Calculated properties

Compound	Space group	System	Method	Remark	Result	observed
wurtzite AlN	P63mc	(10-10) surface, 16.2 Å film	r²SCAN	-	surface energy 2.45 J/m2	-
ordered AgCl0.5Br0.5	No. 166	Hg_Ag defect, site fraction 1/14	PBEsol	-	lattice constant a 3.971 Å; lattice constant c 19.20 Å; mean distance from the doped site to its 6 nearest neighbours 2.995 Å; change in volume per atom 1.664 %	-
SnSb2Te4	No. 166	sheet, 2-layer stack	LAK	-	electron affinity 4.03 eV	-
CaCdPb	P-62m	(10-10) surface, 13.3 Å film	PBE	doubtful: it includes the strain energy of another functional's geometry	surface energy 0.74 J/m2	-
Pd2Pt2Cd8Mg3Zn	Fmm2	-	r²SCAN	-	density of states within about 0.4 eV of the Fermi level 0.348 states/eV per atom	-
rutile hafnium dioxide	-	(100)-oriented surface, 12.1-Å-thick slab	MACE-MPA-0 (machine-learned potential)	-	surface energy 1.12 J/m2	-
LaY3O6	No. 156	V_Y[0] defect (site 2 of 3), 30-site supercell	B3LYP+D3(BJ)	-	computed widest gap near the Fermi level 4.648 eV; computed gap between filled and empty levels 0.952 eV; net spin moment of the cell 3 μB; largest spin moment on one atom 0.604 μB	-
LiIn3	Pm-3m	Ga substituting for In, 1 in 24	PBEsol	-	density of states within about 0.4 eV of the Fermi level 0.355 states/eV per atom	-
Al5GaNP2As3	No. 8	-	LDA	-	formation energy -0.49 eV/atom	-
NbWSe4	C2/m	sheet, 2 layers	r2SCAN+D3(BJ)	-	density of states within about 0.2 eV of the Fermi level 0.470 states/eV per atom	-
CaCuP	No. 194	-	PBE	-	lattice constant a 4.049 Å; lattice constant c 7.933 Å; density 3.968 g/cm³; mean distance to the nearest neighbour 2.581 Å; shortest distance between two atoms 2.338 Å	a = 4.056, c = 7.805 Å (powder XRD)
PdSn	Pnma	(010) surface, 4.0 Å film	LDA	doubtful	density of states within about 0.2 eV of the Fermi level 0.351 states/eV per atom	-